{"compound": "D8m pentatungsten trisilicide", "method": "r2SCAN", "volume [Å³/atom]": 14}
{"compound": "Sc3Bi2Te", "space_group": "C2/m, #12", "method": "r2SCAN", "volume [Å³/atom]": 27}
{"compound": "LiAg7Al8O16", "space_group": "P1", "method": "r2SCANh", "volume [Å³/atom]": 12}
{"compound": "Ca(N3)2", "space_group": "Fddd", "method": "r2SCAN+rVV10", "volume [Å³/atom]": 13}
{"compound": "CaTi3O", "space_group": "Cmcm, #63", "method": "PBEsol", "volume [Å³/atom]": 18}
{"compound": "cadmium orthoborate (Cd3(BO3)2)", "space_group": "P-1, #2", "method": "r2SCAN+rVV10", "volume [Å³/atom]": 12, "experiment": "Cd3(BO3)2 (Pnnm): volume = 11.70 Å³/atom (290 K, diffraction)"}
{"compound": "KTl2BS3", "space_group": "P2_1/m, #11", "method": "r2SCAN+rVV10", "volume [Å³/atom]": 25}
{"compound": "Cu7Zn4Ge", "space_group": "P1, #1", "method": "r2SCAN", "volume [Å³/atom]": 12}
{"compound": "Bi13O20", "space_group": "P23, #195", "method": "r2SCAN+rVV10", "volume [Å³/atom]": 16, "experiment": "Bi13O20 (I23): volume = 16.32 Å³/atom (diffraction)"}
{"compound": "Na3WN3", "space_group": "Cc, #9", "method": "HSE06", "volume [Å³/atom]": 15, "experiment": "volume = 15.37 Å³/atom (293 K, diffraction)"}
{"compound": "Ba3B2N4", "space_group": "P212121", "method": "r2SCAN+rVV10", "volume [Å³/atom]": 19, "experiment": "volume = 19.25 Å³/atom (diffraction)"}
{"compound": "La3Ni3Bi", "space_group": "P6_3/m, #176", "method": "r2SCAN+rVV10", "volume [Å³/atom]": 24}
{"compound": "TaPdGa", "space_group": "P6_3/mmc, #194", "system": "without spin polarization", "method": "r2SCAN", "volume [Å³/atom]": 16}
{"compound": "La2AlTe", "space_group": "Cmcm, #63", "method": "r2SCAN", "volume [Å³/atom]": 32}
{"compound": "CsCl-type OsAl", "method": "r2SCAN+rVV10", "volume [Å³/atom]": 13}
{"compound": "TiZn4", "space_group": "I4/m", "system": "no spin", "method": "r2SCAN+rVV10", "volume [Å³/atom]": 14}
{"compound": "Mg2ZnAs2", "space_group": "P3m1, #156", "method": "r2SCAN", "volume [Å³/atom]": 20}
{"compound": "FeVSbO6", "space_group": "P4_2nm, #102", "method": "HSE06", "volume [Å³/atom]": 11}
{"compound": "Dy2O2(CN2)", "space_group": "P-3m1, #164", "method": "r2SCAN+rVV10", "volume [Å³/atom]": 14}
{"compound": "Cd15MnSi16N32", "space_group": "P1, #1", "method": "r2SCAN", "volume [Å³/atom]": 12}
{"compound": "Ti3ZnB4", "space_group": "P-6m2, #187", "method": "r2SCAN", "volume [Å³/atom]": 11}
{"compound": "Sr2SiO4", "space_group": "Pnma", "method": "HSE06", "volume [Å³/atom]": 16}
{"compound": "CaZn2P2", "space_group": "P-3m1", "method": "r2SCAN", "volume [Å³/atom]": 19, "experiment": "volume = 19.31 Å³/atom (diffraction)"}
{"compound": "W2Al", "space_group": "I4/mmm, #139", "method": "r2SCAN", "volume [Å³/atom]": 16}
{"compound": "Ca8Nb7O20(PO6)(O2)3", "space_group": "P1, #1", "method": "r2SCAN", "volume [Å³/atom]": 14}
{"compound": "hexagonal bismuth phosphate", "space_group": "P3_121, #152", "method": "HSE06", "volume [Å³/atom]": 15, "experiment": "volume = 15.08 Å³/atom (diffraction)"}
{"compound": "Ag8Al7WO16", "space_group": "P-3m1", "method": "r2SCAN", "volume [Å³/atom]": 11}
{"compound": "MnNiSi2", "space_group": "P2_1, #4", "method": "r2SCAN", "volume [Å³/atom]": 11}
{"compound": "layered perovskite Ca3Ti2O7", "method": "HSEsol", "volume [Å³/atom]": 12}
{"compound": "TlGeI3", "space_group": "Pnma", "method": "r2SCAN+rVV10", "volume [Å³/atom]": 36}
{"compound": "orthorhombic indium molybdate", "method": "HSE06", "volume [Å³/atom]": 19}
{"compound": "Cu2CoO3", "space_group": "Pmmn, #59", "method": "r2SCAN", "volume [Å³/atom]": 10, "experiment": "volume = 9.98 Å³/atom (diffraction)"}